Simulation summary

DFT-r2SCAN predicts that tetragonal Ba₂HfTiO₆ in P4/mmm (remark: doubtful: the cells may differ in a second way, such as a distortion that only some of them made, so their differences needn't come from the stated change) has an energy relative to the Pmm2 order of 5.136 meV/atom.
DFT-PBEsol predicts that monoclinic ordered MoS₁.₇₅Se₀.₂₅ in Cm has a computed smallest direct gap of 1.437 eV.
MACE-MPA-0+D3(BJ) (machine-learned potential) predicts that monoclinic lanthanum lutetium oxide in C2/m (-1% uniaxial strain along [100]) has an energy relative to the unstrained cell of 0.558 meV/atom and a uniaxial stress, positive in tension of -1.243 GPa.
DFT-r2SCAN gives SnPbSSe in R3m (remark: without LO-TO splitting) a highest zone-center phonon of 186 cm-1.
DFT-PBEsol predicts that Ni2In-type barium hydride has a volume of 16.4 Å³/atom. As measured, BaH2 (Pnma) has a volume of 18.54 Å³/atom (diffraction).
DFT-r2SCAN predicts that orthorhombic SrCaSn₂O₆ in Imm2 (remark: doubtful) has a hole mass (harmonic mean over directions) of 1.895 m_e.
PW91 predicts that orthorhombic TaMo in Cmmm (+1.5% biaxial strain in the (100) plane) has a computed band gap of 0.00 eV.
DFT-PBEsol predicts that Y2Mn2O7 in Fd-3m has an electron effective mass of 0.86 m_e.